According to SCAN, ClF6K (R-3m, no. 166) ((11-20) in-plane biaxial strain of +1.6%, no out-of-plane cell relaxation) (remark: doubtful) has an electron effective mass m* of 2.07 m₀.
At the WC level, Al2Fe2Ir2NiTi (P-4m2, no. 115) (remark: not the ground state) shows a volume per atom of 13 Å3/atom.
At the DFT-r2SCAN level, BiCoGaInLa (P-1, no. 2) (Pmmm ordering) shows an a-axis lattice constant of 4.639 angstrom, a cell length b of 5.090 angstrom, a length of lattice vector c of 5.094 angstrom, a mass per unit volume of 8.163 g/cm³ and an average nearest-neighbour interatomic distance of 2.635 angstrom.
According to HISS, H4SrTi (R-3m, no. 166) has a c33 of 194.0 GPa, a c44 of 58.27 GPa, a Hill-averaged Poisson ratio of 0.249, an isotropic aggregate VP of 6.100 km/s, a speed of sound (shear waves, polycrystal) of 3.528 km/s and an elastic Debye temperature θD of 533.0 K.
According to DFT-r2SCAN, Cu2Ga4Pd2Y3 (Cm, no. 8) (biaxially strained by +3% in the (001) plane) has an a-axis lattice constant of 16.19 angstrom, a cell length b of 4.271 angstrom, a length of lattice vector c of 6.731 angstrom, a mass per unit volume of 7.089 g/cm³, an average nearest-neighbour interatomic distance of 2.663 angstrom and a distance from palladium to the closest atom in its first coordination shell of 2.547 angstrom.
At the r²SCAN+D3(BJ) level, C6H10O6 (C2) (at 4 GPa) shows a mh* (harmonic average over directions) of 2.101 m₀.
At the DFT-r2SCAN level, diindium selenide (C2/m, no. 12) shows a density of states within about 0.2 eV of the Fermi energy of 0.148 states/eV per atom.
According to DFT-r2SCAN, Ge2MoV2 (P4/mbm, no. 127) (biaxially strained by +2% in the (110) plane) has a lattice strain Δd/d0 of the (110) planes of -1.463 %.
According to SevenNet-0 (machine-learned potential), PbSi5Sn2 (Cmm2, no. 35) (remark: doubtful: it relaxed to a cell whose proportions differ from the given one's by over 8%) has a bulk modulus K of 58 GPa.
According to PET-OMat-S (machine-learned potential), Ti2Ag2CoCuAl2 (P-4m2) has a lowest zone-centre optic mode frequency (negative when imaginary) of 51.24 1/cm.
At the RPA@r²SCAN level, CoKO2 (P6_3/mmc, no. 194) (remark: doubtful: it includes the strain energy of another functional's geometry) shows a formation energy per atom of -1.4 eV atom⁻¹.
At the DFT-HSE06 level, AlTa4W5 (P4/mmm, no. 123) (biaxially strained by +2.4% in the (100) plane) shows a calculated bandgap of 0.0 eV.
According to MACE-MPA-0 (machine-learned potential), Ir2MnPt (Pmmm, no. 47) has an arithmetic mean of the Voigt and Reuss shear moduli of 115.3 GPa, a Young's modulus (Voigt–Reuss–Hill average) of 299.1 GPa, a maximum phonon frequency at Γ (simulation cell) of 203.4 1/cm, a Hill-averaged Poisson ratio of 0.297, an isotropic aggregate VP of 4.665 km/s and a speed of sound (shear waves, polycrystal) of 2.505 km/s.
At the DFT-HSE06 level, Cd3SeTe2 (C222) (remark: doubtful) shows a calculated lowest direct bandgap of 1.034 eV.
At the DFT-r2SCAN level, CoSbTi2 (P2_1/m, no. 11) (at the lattice parameters of Zr2CoSb) shows an average nearest-neighbour interatomic distance of 2.495 angstrom and a first-shell ⟨d⟩ at the Ti site of 2.552 angstrom.
According to M06-2X, CdTiO3 (Pnma) has a calculated bandgap of 7.2 eV. In experiments on it, the band gap is 2.8 eV (powder, diffuse reflectance).
At the DFT-HSE06 level, AgCdPS4 (I-4) (on the lattice of NaCdPS4) shows a calculated bandgap of 2.8 eV.
At the MACE-MPA-0 (machine-learned potential) level, Co4GePtSi4V2 (I4mm, no. 107) (remark: without LO-TO splitting) shows a highest phonon wavenumber at q = 0 (without LO–TO splitting) of 409 1/cm.
According to DFT-HSE06, CuLaO3 (R-3c, no. 167) (uniaxial strain ε = -2% along [0001]) has a calculated bandgap of 0.0 eV.
According to PET-OMat-S (machine-learned potential), Ag2CoCu2 (I4/mmm, no. 139) (biaxially strained by +1% in the (001) plane) has a total energy per atom referenced to zero strain of 0.605 meV per atom and an avg. in-plane stress (+ = tension) of 0.669 GPa.
According to BEEF-vdW, CoFeNi5Pd4 (Cm, no. 8) ((001) in-plane biaxial strain of +3%, no out-of-plane cell relaxation) has a density of states within about 0.4 eV of the Fermi energy of 1.144 states/eV per atom, a spin polarisation in the vicinity of the Fermi level of -66.20 % and a maximum atom-resolved spin moment of 2.993 μB.
At the MN15-L level, Cs2F6GaK (Fm-3m, no. 225) shows an electron effective mass m* of 0.45 m₀.
At the PBEsol+SOC level, C5H13Cl3N2Mn (P2_1, no. 4) shows a maximum atom-resolved spin moment of 4.330 μB and a magnitude of the largest atomic orbital magnetic moment of 0.004 μB.
At the DFT-PBEsol level, CrTi5 (Cmmm, no. 65) shows a density of states within about 0.2 eV of the Fermi energy of 1.294 states/eV per atom.